First-principles data

When SnSi4C5 in I-4m2 is calculated with r2SCAN (remark: doubtful: it includes the strain energy of another functional's geometry), the heat of formation is -0.07 eV per atom.

When BaCrMnO4 in Pmn21 is calculated with PBE+U, the heat of formation is -2.49 eV per atom.

When VPtSi in F-43m is calculated with PBEsol, the heat of formation is -0.45 eV per atom.

We ran PBEsol on Cd3SSe2 in I-4m2, no. 119 and found that its heat of formation is -0.57 eV per atom.

We ran PBE on Ba2RuTaO6 in P4/mmm, no. 123 and found that its heat of formation is -2.46 eV per atom.

When Mg2SnGeO6 in R3 is calculated with PBEsol (remark: doubtful: it includes the strain energy of another functional's geometry), the heat of formation is -2.16 eV per atom.

We ran PBEsol on ordered Mg0.5Zn0.5O in P3m1, no. 156 (P3m1 order with 33% unlike pairs) and found that its heat of formation is -2.07 eV per atom.

We ran PBE on ScAu2CrO4 in P-3m1, no. 164 and found that its heat of formation is -1.74 eV per atom.

When ordered Sn0.5Ge0.5 in P63mc, no. 186 is calculated with WC, the heat of formation is 0.04 eV per atom.

We ran r2SCAN on Sr5Hg4Al in P4/mmm (remark: doubtful: it includes the strain energy of another functional's geometry) and found that its heat of formation is -0.49 eV per atom.

We ran LDA on CdGe2SnTe5 in P3m1, no. 156 (remark: doubtful: it includes the strain energy of another functional's geometry) and found that its heat of formation is -0.12 eV per atom.

When ordered In0.5Ga0.5Bi in P4/mmm, no. 123 is calculated with PW91, the heat of formation is 0.08 eV per atom.

When Hg2STe in P4/mmm is calculated with LDA, the heat of formation is -0.17 eV per atom.

We ran PBE+U on NaLiNi2O4 in Imma and found that its heat of formation is -1.41 eV per atom.

When TiReS2Se2 in P-6m2, no. 187 is calculated with rev-vdW-DF2, the heat of formation is -0.70 eV per atom.

When PtPdSi2 in P21/m, no. 11 is calculated with PBE, the heat of formation is -0.61 eV per atom.

When Ge4AlInN2 in P-6m2, no. 187 is calculated with LDA, the heat of formation is 0.16 eV per atom.

When HfTaTiN3 in Imm2 is calculated with SevenNet-0 (machine-learned potential), the heat of formation is -1.55 eV per atom.

We ran PBE on SrMn4Cu4As4 in I4/m, no. 87 and found that its heat of formation is -0.21 eV per atom.

We ran PBEsol on 15R-ZnS in R3m, no. 160 and found that its heat of formation is -0.81 eV per atom. In the lab, ZnS (phase not stated) shows a formation enthalpy of -206 kJ/mol (298 K).

When Pb2ZrSnO6 in Fm-3m is calculated with MACE-MPA-0 (machine-learned potential), the heat of formation is -2.04 eV per atom.

When AlB2-type CaSi2 in P6/mmm, no. 191 is calculated with PBEsol, the heat of formation is -0.37 eV per atom. In the lab, CaSi2 (6-layer polytype, R-3m) shows a formation enthalpy of -113.4 kJ/mol (powder, 298 K, Knudsen effusion mass spectrometry and microbalance).

When Zn5SSe2Te2 in R3m is calculated with optB88-vdW, the heat of formation is -0.55 eV per atom.

When Ti2CoAl in P4/mmm, no. 123 is calculated with LDA (remark: doubtful: it includes the strain energy of another functional's geometry), the heat of formation is -0.37 eV per atom.